[HSE06] MgSr2Zn [P4/mmm]: calculated bandgap energy = 0.0 eV
[HSE12+SOC] Al2In3P3Sb2 [R3m, #160], +1.5% [11-20]/[0001] shear strain: calculated bandgap energy = 0.2 eV
[HSE06] Cu2P2Ti [P-3m1, #164], with the lattice vectors of Cu2HfP2: calculated bandgap energy = 0.0 eV
[HSE06] As4Ge2K3Rb [Cm, #8]: calculated bandgap energy = 1.6 eV
[LDA] Al4Bi3Sb [P-43m, #215]: calculated bandgap energy = 0.3 eV
[HSEsol] ScSnSbTe4 [R3m], +2% uniaxial strain along [0001], other dimensions held: calculated bandgap energy = 0.7 eV
[HSE06] AgAlS2 [Pna2_1, #33], under an applied pressure of 6 GPa: calculated bandgap energy = 3.5 eV [experimental value: AgAlS2 (I-42d) at ambient pressure: band gap = 3.19 eV (single crystal, 300 K, thermoreflectance)]
[HSE03] SiV2 [I4/mcm, #140]: calculated bandgap energy = 0.0 eV
[r2SCAN+SOC] Hg3Mg2S5 [R-3m, #166]: calculated bandgap energy = 0.0 eV
[HSE06] Bi2LaY [R-3m, #166], +1% biaxial strain parallel to (10-10): calculated bandgap energy = 0.0 eV
[r2SCAN] cubic SnTe, [001] axis strained uniaxially by -1.5% (remark: doubtful: so small a gap may close between the k-points): calculated bandgap energy = 0.0 eV [experimental value: unstrained SnTe (Fm-3m): band gap = 0.3 eV (0 K)]
[TM] Fe3GaSi2 [P6/mmm, #191]: calculated bandgap energy = 0.0 eV
[PBEsol0+SOC] AsHSr [P2_1/m, #11]: calculated bandgap energy = 1.6 eV
[r2SCAN+SOC] AgNbPt2 [P4/mmm, #123]: calculated bandgap energy = 0.0 eV
[HSE06] KS2Sb [C2/c, #15]: calculated bandgap energy = 2.3 eV [experimental value: band gap = 1.67 eV (polycrystal, 300 K, database entry flagged as not calculated)]
[HSE06] KRbSeTe [P3m1, #156]: calculated bandgap energy = 1.3 eV